First-principles data

Crystal & Space group & System & observed & Functional & Cell volume per atom [Å3/atom] \\
\hline
BeRe$_{2}$Si$_{3}$ & P3$_{1}$12, #151 & - & - & r2SCAN meta-GGA & 12 \\
TaInSr$_{2}$O$_{6}$ & I4/m, #87 & - & volume 13.68 Å³/atom (diffraction) & r2SCANh & 13 \\
cubic CuCs$_{2}$SbCl$_{6}$ & - & - & - & HSE06 hybrid DFT & 29 \\
strontium diazenide & Pa$\bar{3}$, #205 & - & - & DFT (PBE) & 17 \\
Sn$_{2}$GaV$_{2}$ & Cmce, #64 & - & volume 17.69 Å³/atom (diffraction) & r2SCAN meta-GGA & 18 \\
CaRh2O4 & Pnma & - & volume 10.48 Å³/atom (diffraction) & r2SCAN meta-GGA & 11 \\
Co$_{2}$F$_{5}$ & Cm, #8 & - & - & r2SCAN+U & 12 \\
low-temperature 4H-strontium manganite & - & - & SrMnO3 (P63/mmc): volume 11.64 Å³/atom (diffraction) & r2SCAN meta-GGA & 12 \\
Ca$_{2}$BN$_{2}$Cl & C2/m, #12 & - & Ca2BN2Cl (Pnma): volume 16.94 Å³/atom (diffraction) & r2SCAN meta-GGA & 20 \\
IrRhMn & P4/mmm, #123 & - & - & r2SCAN meta-GGA & 14 \\
Y$_{2}$NCl$_{3}$ & P2$_{1}$/m, #11 & - & Y2NCl3 (C2/m): volume 21.86 Å³/atom (diffraction) & HSE06 hybrid DFT & 24 \\
Cu$_{3}$CsS$_{4}$ & P6/mmm, #191 & - & - & r2SCAN+rVV10 & 24 \\
Hf$_{9}$Se & P$\bar{6}$m2, #187 & - & - & r2SCAN meta-GGA & 22 \\
scandium tantalate & Cmmm, #65 & - & - & r2SCAN meta-GGA & 12 \\
Li4PbO4 & Cmcm & - & volume 10.99 Å³/atom (diffraction) & r2SCAN meta-GGA & 11 \\
SrEuSi4 & I-4m2 & - & - & r2SCAN meta-GGA & 22 \\
2H-Ni$_{7}$La$_{2}$ & - & - & volume 15.21 Å³/atom (diffraction) & r2SCAN meta-GGA & 15 \\
Fe2O3 & Ibca & - & Fe2O3 (R-3c): volume 10.09 Å³/atom (diffraction) & r2SCAN+U & 10 \\
Ru$_{2}$Rb$_{3}$O$_{8}$ & R$\bar{3}$m, #166 & - & - & r2SCAN meta-GGA & 18 \\
MnScO3 & P21/c & - & - & r2SCAN+U+rVV10 & 10 \\
rock-salt ScS & Fm-3m & no spin & ScS (Fm-3m): volume 17.23 Å³/atom (diffraction) & DFT (PBE) & 18 \\
L12 Mn3Rh & Pm-3m & - & - & r2SCAN meta-GGA & 14 \\
MoI$_{2}$Cl & Cmcm, #63 & - & - & r2SCAN+U & 37 \\
Ni$_{2}$CeB$_{2}$N & I4/mmm, #139 & - & - & r2SCAN meta-GGA & 11 \\
TiBeGe & P4/nmm & - & - & r2SCAN meta-GGA & 13 \\
MoMg$_{2}$PbO$_{6}$ & Cmcm, #63 & - & - & r2SCANh & 14 \\
CaSr$_{2}$TeO$_{6}$ & I4/m, #87 & - & CaSr2TeO6 (P21/c): volume 13.91 Å³/atom (diffraction) & r2SCAN meta-GGA & 14 \\
BeHPO₄·5H₂O & P1, no. 1 & - & - & r2SCAN+rVV10 & 8 \\
LiCuBF$_{6}$ & C2/m, #12 & - & - & r2SCAN meta-GGA & 14 \\
Os$_{2}$Fe$_{2}$EuB$_{4}$ & P$\bar{4}$, #81 & - & - & DFT (PBE) & 12 \\
AlLuSi & Cmcm, #63 & - & - & DFT (PBE) & 19 \\
K2RuS2 & Immm & - & - & r2SCAN+rVV10 & 24 \\